- C12F6GePb2 (P1): r2SCAN meta-GGA crystal density 4.70 g cm⁻³, energy above the convex hull of competing phases 35 meV atom⁻¹, E_coh per atom 6.08 eV per atom, total density of states (TDOS) at EF 0.00 per eV per atom
- Cd3Mg13Rh4Sm4 (Cmmm): a learned potential, on a structure that the potential relaxed and DFT didn't equilibrium volume V0 from ML force field relaxation only (no DFT relaxation) 21.45 Å^3/atom, MLIP formation energy (MLIP-relaxed structure, no DFT relaxation) -0.318 eV per atom, MLIP energy above competing phases (MLIP-relaxed structure, no DFT relaxation) 39 meV atom⁻¹
- Br3Cl3Zr2 (Pmmn): r2SCAN+rVV10 formation enthalpy -1.85 eV per atom
- K3NaO12Tc2W2 (I-4m2): r2SCAN+rVV10 highest magnetic moment on any atom 1.23 Bohr magnetons, μ_0M_s 0.00 T, modulus of the electron spin polarization P(EF) 0.0 %, energy by which FM order is favored over the best competing order -293 meV per magnetic atom
- EuPdAg4 (R3m): r2SCAN meta-GGA mean atomic volume 19.7 Å^3/atom
- AuRbTe (P6_3/mmc): r2SCAN+rVV10 mean atomic volume 32.9 Å^3/atom; vs experiment: volume = 32.81 Å³/atom (diffraction)
- Y7Rh5Te8 (Amm2): r2SCAN+rVV10 mean atomic volume 26.2 Å^3/atom
- AlBiO5Si (C2/c): GGA-PBE mean atomic volume 11.6 Å^3/atom
- Al12Fe17Si11 (P4/mmm): r2SCAN meta-GGA net magnetic moment μ 0.00 μB per atom
- FeIrO6Sb (P-42_1m): r2SCAN meta-GGA highest magnetic moment on any atom 3.87 Bohr magnetons, μ_0M_s 0.00 T, energy by which FM order is favored over the best competing order -137.2 meV per magnetic atom
- Zn2PdO4 (Imma): r2SCAN meta-GGA mean atomic volume 11.0 Å^3/atom
- Ba5Se4 (I4/m): r2SCAN+rVV10 net magnetic moment μ 0.00 μB per atom